Computed values

Compound, Space group, Case, Method, Volume [Å³ per atom], observed
NbReS3Se, P3m1, -, PBE+D3(BJ), 18.5, -
cadmium beryllium sulfide (CdBe4S5), No. 160, -, PET-OMAD-S (machine-learned potential), 16.0, -
rhombohedral Sb, R-3m, at 3 GPa, DFT (PBEsol), 28.2, Sb (R-3m) at ambient pressure: volume = 30.20 Å³/atom (diffraction)
ScAlO3, R3, -, DFT (PBEsol), 10.0, "ScAlO3 (Pnma): volume = 9.30 Å³/atom (293 K, diffraction)"
cubic Laves phase yttrium dialuminide, -, -, DFT (PBEsol), 19.8, -
Al3GaO6, R3, at 4 GPa, SCAN, 8.6, -
Cr4OF11, C2, -, PBE+U, 12.5, -
aluminum phosphide, No. 187, -, GFN1-xTB (tight binding), 18.1, -
CsSrBr3, P1, -, PET-OMat-S (machine-learned potential), 44.1, -
indium gallium aluminum phosphide (In3Ga2AlP6), No. 5, -, DFT (PBEsol), 22.7, -
Zr6Al2CO, No. 12, -1.2% biaxial strain in the (001) plane, SevenNet-0 (machine-learned potential), 17.5, -
lead cadmium bromide (Pb2CdBr6), No. 156, -, DFT-LDA, 30.4, -
ZnSnPAs, No. 24, -, DFT (PBE), 24.7, -
bismuth selenide (Bi2Se), No. 164, +2% biaxial strain in the (10-10) plane, r2SCAN meta-GGA, 32.4, -
Li2CaSiO4, P3121, +2.4% uniaxial strain along [0001], rigid-ion Morse (force field), 11.2, unstrained Li2CaSiO4 (I-42m): volume = 10.33 Å³/atom (diffraction)
cadmium lead sulfide (CdPbS2), No. 156, -, PET-OMat-S (machine-learned potential), 30.8, -